K1 Nb1 Se3 in Pm-3m, No. 221
functional: DFT-LDA
volume: 25.1 Å³ per atom

ordered In0.5Al0.5P0.5Sb0.5 in P2_1/m, No. 11, -2% (001) biaxial strain
functional: GGA-PBEsol
volume: 21.4 Å³ per atom

chalcopyrite AgInTe2, P = 1 GPa
functional: HSE
volume: 33.4 Å³ per atom
experimental value: AgInTe2 (I-42d) at ambient pressure: volume 33.02 Å³/atom (diffraction)

Cu3 Ge4 O12 Sr1 in Im-3, No. 204
functional: GGA-PBEsol
volume: 9.7 Å³ per atom

Bi1 Sb1 Se2 Te2 in Cm, No. 8, P = 1.5 GPa
functional: r²SCAN
volume: 29.7 Å³ per atom

ordered Zn0.5Hg0.5Se0.25Te0.75 in P3m1, No. 156
functional: MACE-MPA-0 (machine-learned potential)
volume: 31.8 Å³ per atom

AlB2-type MgB2 in P6/mmm
functional: PET-OMAD-S (machine-learned potential)
volume: 9.5 Å³ per atom
experimental value: volume 9.68 Å³/atom (diffraction)

Mn1 Nb3 Si2 Sn2 in P-6m2, No. 187
functional: HSE
volume: 18.6 Å³ per atom

Ti4IrNiAl6 in Imm2
functional: r²SCAN
volume: 14.9 Å³ per atom

Ga1 In1 Mg1 O4 in R3m, No. 160, -0.8% (0001) biaxial strain
functional: DFT-LDA
volume: 11.3 Å³ per atom

Al4 Nb1 Ru5 in P4/mmm, No. 123, P = 3 GPa
functional: GGA-PBEsol
volume: 13.5 Å³ per atom

Ti3In in P4/mmm
functional: MACE-MPA-0 (machine-learned potential)
remark: doubtful: it relaxed to a cell whose proportions differ from the given one's by over 8%
volume: 18.3 Å³ per atom

S3 W2 in P2_1/m, No. 11, +1% (001) biaxial strain
functional: GGA-PBEsol
volume: 16.2 Å³ per atom

C2 Hg1 N2 Se2 in C2/m, No. 12, P = 1 GPa
functional: DFT-LDA
volume: 17.7 Å³ per atom

Hg1 Se1 in R3m, No. 160
functional: SevenNet-0 (machine-learned potential)
volume: 30.9 Å³ per atom
experimental value: Hg1 Se1 (F-43m): volume 28.07 Å³/atom (diffraction)

Pt2NiCo3 in C2/m
functional: r²SCAN
volume: 12.5 Å³ per atom